DFT results

With HSE06, we obtain for CuSrP in P63/mmc an enthalpy of formation of -0.94 eV atom⁻¹.
With the study of adsorption in BEEF-vdW (on RPBE's structures), we obtain for the (001) facet of MoTaN in P4/nmm a BEEF-vdW ensemble uncertainty in the O adsorption energy of 0.40 eV.
Calculations on Bi2MgCa2 in Cmc21 with r²SCAN+rVV10 yield a calculated band gap of 0.59 eV.
With r²SCAN, we obtain for HeCu16 in Im-3m (no spin) an enthalpy of formation of 0.24 eV atom⁻¹.
With GGA-PBEsol, we obtain for the (101) facet of tetragonal V5Si3 a vacuum work function of 4.31 eV.
With r²SCAN, we obtain for the (310) facet of Zr4CN in I41md (remark: on (310), next to Zr) an energy barrier for H2 dissociation from the molecularly adsorbed state (r²SCAN) of 0.03 eV and a H2 dissociated-state energy with the fragments next to each other (r2SCAN meta-GGA) of -1.23 eV.
Calculations on a neutral N vacancy in Sc2Hf3N4 in C2/m with r²SCAN yield a change in net magnetic moment per vacancy of 0.00 μ_B.
With r²SCAN, we obtain for Pb3SiO5 in P21 a net spin moment of 0.00 μB per atom.
Calculations on the (011) facet of TaCuRb2S4 in Fddd with r²SCAN+rVV10 yield a surface energy per unit area of 0.24 J/m².
With r²SCAN, we obtain for Mn3Fe2Si3 in P63/mcm a largest local moment of 3.20 μ_B, a volume magnetization μ0M of 1.54 T, an absolute spin polarisation at the Fermi level of 21 % and an energetic preference for ferromagnetism over the lowest-lying alternative ordering of 18 meV per magnetic atom.
Calculations on SiTeS in P21/c with r²SCAN+rVV10 yield a hydrogenic donor binding energy of 204.9 meV, an aB* of a hydrogen-like donor of 5.2 angstrom and an ε_static (point-charge screening) of 6.9.
With r²SCAN, against HSE06's band edges, we obtain for an interstitial hydrogen atom (H_i) in Ga4GeSb2Se in I-42m a donor CTL below the CB minimum of 0.03 eV, a deepest defect level measured from the nearest band edge of 0.03 eV, a defect acceptor level above the valence band edge of 0.63 eV and a defect formation energy of interstitial hydrogen in the +1 charge state for EF at the top of the valence band of 1.07 eV.
Calculations on BaPdS2 in Cmcm with HSE06 yield a calculated band gap of 1.31 eV.
With HSE06, we obtain for Hf24ZrGe7O64 in P-42m a calculated SOC-corrected band gap of 6.32 eV.
With r²SCAN, we obtain for RuCa2O4 in Pbca an enthalpy of formation of -2.38 eV atom⁻¹.
With r²SCAN, we obtain for the (100) facet of SnDy4Te3 in I4/mmm (remark: on (100), next to Dy) a NH3 dissociated-state energy with the fragments next to each other (r2SCAN meta-GGA) of -0.55 eV.
With r²SCAN, we obtain for ScGaO3 in P63cm a volume per atom of 10.9 Å^3/atom.
Calculations on CaGaO4B in Ccc2 with derived from HSE06, and from the study of self-trapping (r²SCAN, with the carrier's self-interaction removed), with any spin-orbit correction yield a calculated energy gap, corrected for any spin-orbit coupling, minus the depth of the self-trapped hole (STH) state measured from the VBM of 3.44 eV.
With r²SCAN, we obtain for a neutral missing indium atom (V_In) in ordered ScIn0.75Al0.25 in P4/mmm a change in net magnetic moment per vacancy of 0.14 μ_B.
With LDA, we obtain for Hf3BN2 in Immm a modulus of rigidity (G) of 184 GPa and a Young modulus of 446 GPa.
Calculations on hcp Gd with r²SCAN yield a largest local moment of 7.59 μ_B, a volume magnetization μ0M of 2.73 T, an absolute spin polarisation at the Fermi level of 22 % and an energetic preference for ferromagnetism over the lowest-lying alternative ordering of 6 meV per magnetic atom. Experiment gives it an ordered moment of 6.44 μB (single crystal, for Gd, local 4f moment by spin density integration, below saturation at unstated measurement temperature, excludes conduction electron polarization, polarized neutron diffraction) and a saturation magnetisation of 2.589 T (0 K).
Calculations on FeNi5 in C2/m with r²SCAN yield a largest local moment of 3.04 μ_B, a volume magnetization μ0M of 1.17 T, an absolute spin polarisation at the Fermi level of 68 % and an energetic preference for ferromagnetism over the lowest-lying alternative ordering of 48 meV per magnetic atom.
With optB86b-vdW, we obtain for SnSb4Te7 in P-3m1 a density of 6.38 g/cm3 and an E_hull (compound itself excluded from the hull) of 0 meV/atom.
Calculations on Pd3Li in Pm-3m with r²SCAN yield an enthalpy of formation of -0.25 eV atom⁻¹.
With HSE06, we obtain for Hg3Tl2Se4 in C2/c a calculated minimum direct band gap of 1.95 eV. Experimentally, it has an optical gap of 1.57 eV (at an unstated temperature).
With r²SCAN, we obtain for Ca2InAsN4 in Pmn21 a separation between the STH level and the top of the valence band of 0.64 eV and a self-trapping energy of the hole polaron of 0.20 eV.
Calculations on Ga3Fe5 in Cmmm with r²SCAN yield a largest local moment of 2.78 μ_B, a volume magnetization μ0M of 1.50 T, an absolute spin polarisation at the Fermi level of 12 % and an energetic preference for ferromagnetism over the lowest-lying alternative ordering of 74 meV per magnetic atom.
Calculations on the (01-11) facet of W2Ti in P-3m1 with r²SCAN (remark: on (01−11), next to Ti and W) yield a H2O dissociated-state energy with the fragments next to each other (r2SCAN meta-GGA) of -2.83 eV.
With r²SCAN+rVV10, we obtain for La4CaN4 in I4/m (remark: the magnetic order is undecided) a largest local moment of 0.05 μ_B, a volume magnetization μ0M of 0.07 T and an absolute spin polarisation at the Fermi level of 2 %.
With r²SCAN+rVV10, we obtain for a neutral missing selenium atom (V_Se) in KSb2Se4 in P-1 (Se-rich) a formation energy of 0.59 eV.
With r²SCAN, we obtain for CoYAsO in P4/nmm a calculated band gap of 0.00 eV.
With OFR2, we obtain for Ni3Se8 in R-3 an enthalpy of formation of -0.23 eV atom⁻¹.